DFT (LDA) gives alpha-Ga₄GeO₈ an average volume per atom of 11 A^3/atom. When it is measured, the volume is 10.84 Å³/atom (diffraction). DFT-PBEsol predicts that Ni₆PtFe (space group Fm3̄m, cubic) (-1.5% uniaxial strain along [111]) has an average volume per atom of 11 A^3/atom. GFN1-xTB (tight binding) gives Ti4NbN5 (space group R-3m) an average volume per atom of 9 A^3/atom. rev-vdW-DF2 gives MoWSe₄ (space group P6̄m2, hexagonal) (+1.6% biaxial strain in the (0001) plane) an average volume per atom of 21 A^3/atom. PET-MAD-S 1.6 (machine-learned potential) predicts that LiRbGe₂ (space group Imm2, orthorhombic) has an average volume per atom of 41 A^3/atom. DFT (LDA) gives PNbO4 (space group Cmmm) an average volume per atom of 9 A^3/atom. DFT-PBEsol gives VHfSe₄ (space group Pc, monoclinic) (+0.75% biaxial strain in the (001) plane) an average volume per atom of 22 A^3/atom. DFT-PBE predicts that AgMo (space group R3̄m, rhombohedral) has an average volume per atom of 16 A^3/atom. MACE-MPA-0 (machine-learned potential) predicts that TiNbN₂ (space group P4/mmm, tetragonal) (+1% biaxial strain in the (100) plane) has an average volume per atom of 10 A^3/atom. DFT-PBEsol gives Hf4TaC5 (space group R-3m) (+2% biaxial strain in the (10-10) plane) an average volume per atom of 12 A^3/atom. DFT-PBEsol predicts that WPO₅ (space group Pnma, orthorhombic) (+1% uniaxial strain along [010]) has an average volume per atom of 14 A^3/atom. Experiment gives unstrained WPO5 (Pna21) a volume of 13.67 Å³/atom (diffraction). SevenNet-l3i5 (machine-learned potential) predicts that CsKHCl (space group P4mm) (+2.4% uniaxial strain along [001]) has an average volume per atom of 35 A^3/atom. PET-OMAD-S (machine-learned potential) predicts that Rb3Sb2Cl9 (space group P321) has an average volume per atom of 32 A^3/atom. DFT-PBEsol gives SnCdSeTe (space group R3m, rhombohedral) an average volume per atom of 27 A^3/atom. DFT-PBEsol predicts that Ti₂ZrPb₃O₉ (space group Pm, monoclinic) (+0.8% uniaxial strain along [001]) has an average volume per atom of 13 A^3/atom. GFN1-xTB (tight binding) predicts that TaSi₄C₂Ge₃ (space group R3m, rhombohedral) has an average volume per atom of 16 A^3/atom.